Calculated properties

rock-salt RbCl [Fm-3m]
functional: HSE06
calculated band gap: 6.18 eV
expt.: band gap = 8.2 eV (NaCl type)

K3B6O10Cl [R3m]
functional: HSE06
formation energy: -2.48 eV per atom

defect chalcopyrite cadmium indium telluride
functional: r2SCAN
lattice constant a: 6.362 Å
lattice constant c: 12.578 Å
expt.: a = 6.205, c = 12.401 Å (X-ray diffraction)

Pt$_5$Se$_4$ [P2$_1$/c, monoclinic]
functional: RPBE
lattice constant a: 6.713 Å
lattice constant b: 4.724 Å
lattice constant c: 11.366 Å
cell angle β: 101.62 degrees
expt.: a = 6.584, b = 4.602, c = 11.1 Å (single crystal, X-ray diffraction, on the paper's own axes)

zinc-blende ZnSe [F-43m], on the r2SCAN structure
functional: r2SCAN with independent particles and HSE06's gap, at long wavelengths
refractive index: 2.46
birefringence: 0.000
expt.: refractive index = 2.61 (at 600 nm)

K3SmGa3B12S12I [P6322], on the r2SCAN structure
functional: G0W0 from HSE06
remark: 4f levels left out
calculated least direct gap: 4.47 eV
expt.: optical gap = 2.35 eV (diffuse reflectance)

potassium cadmium cyanide (K$_2$Cd(CN)$_4$) [Fd$\bar{3}$m, cubic]
functional: r2SCAN+D4
isotropic shear modulus: 2.80 GPa
isotropic Young's modulus: 7.98 GPa
isotropic Poisson's ratio: 0.426
elastic constant C11: 22.9 GPa
elastic constant C12: 15.6 GPa
elastic constant C13: 15.6 GPa

barium manganese trioxide (BaMnO$_3$) [P6$_3$mc, hexagonal]
functional: PBEsol
remark: of the electrons alone, at long wavelengths
refractive index: 2.48
birefringence: 0.883